Simulation summary

We ran r2SCAN meta-GGA on CuZn₂F₈ in C2/m and found that its μ_0M_s is 0.095 T and its electron spin polarisation at ε_F is 100 %.

When Fe₆NiPd₅ in Immm is calculated with r2SCAN meta-GGA, the μ_0M_s is 1.52 T and the electron spin polarisation at ε_F is -55 %.

When Ba₂Ce(CO₃)₃F in P2₁/m is calculated with r2SCAN+U, the μ_0M_s is 0.054 T.

We ran r2SCAN meta-GGA on Fe₂RhGa in F4̄3m and found that its μ_0M_s is 1.28 T and its electron spin polarisation at ε_F is -43 %.

When SrPdNpO₆ in P3̄1c is calculated with r2SCAN meta-GGA, the μ_0M_s is 0.087 T.

When YbCo₂ in Fd3̄m is calculated with r2SCAN meta-GGA, the μ_0M_s is 0.77 T and the electron spin polarisation at ε_F is -76 %.

When Y₆RhS₄ in Cmcm is calculated with r2SCAN meta-GGA, the μ_0M_s is 0.021 T and the electron spin polarisation at ε_F is 1 %.

When Co5Rh in Amm2 is calculated with r2SCAN meta-GGA, the μ_0M_s is 1.70 T and the electron spin polarisation at ε_F is -63 %.

When Cs₄LiCa₃Br₁₂ in Im3̄m is calculated with r2SCAN+rVV10, the μ_0M_s is 0.016 T and the electron spin polarisation at ε_F is -63 %.

When Pd14AuGe in Amm2 is calculated with r2SCAN meta-GGA, the μ_0M_s is 0.16 T and the electron spin polarisation at ε_F is -57 %.

We ran r2SCAN+rVV10 on CrGeTe₃ (chromium germanium telluride) in R3̄ and found that its μ_0M_s is 0.25 T. Measurements on it find a saturation moment per atom of 0.6 μB (layered van der Waals honeycomb, single crystal, 2 K, isothermal magnetization).

When Cr4SnSe8 in F-43m is calculated with r2SCAN meta-GGA, the μ_0M_s is 0.46 T.

We ran r2SCAN+U on CrTiO₄ in P2/c and found that its μ_0M_s is 0.40 T.

When LaScGa in P4/nmm is calculated with r2SCAN meta-GGA, the μ_0M_s is 0.14 T and the electron spin polarisation at ε_F is 65 %.

When TaFePd₁₄ in P4/mmm is calculated with r2SCAN meta-GGA, the μ_0M_s is 0.23 T and the electron spin polarisation at ε_F is -26 %.

We ran r2SCAN meta-GGA on Sc₂PdAl₃ in P6₃/mmc and found that its μ_0M_s is 0.11 T and its electron spin polarisation at ε_F is 49 %.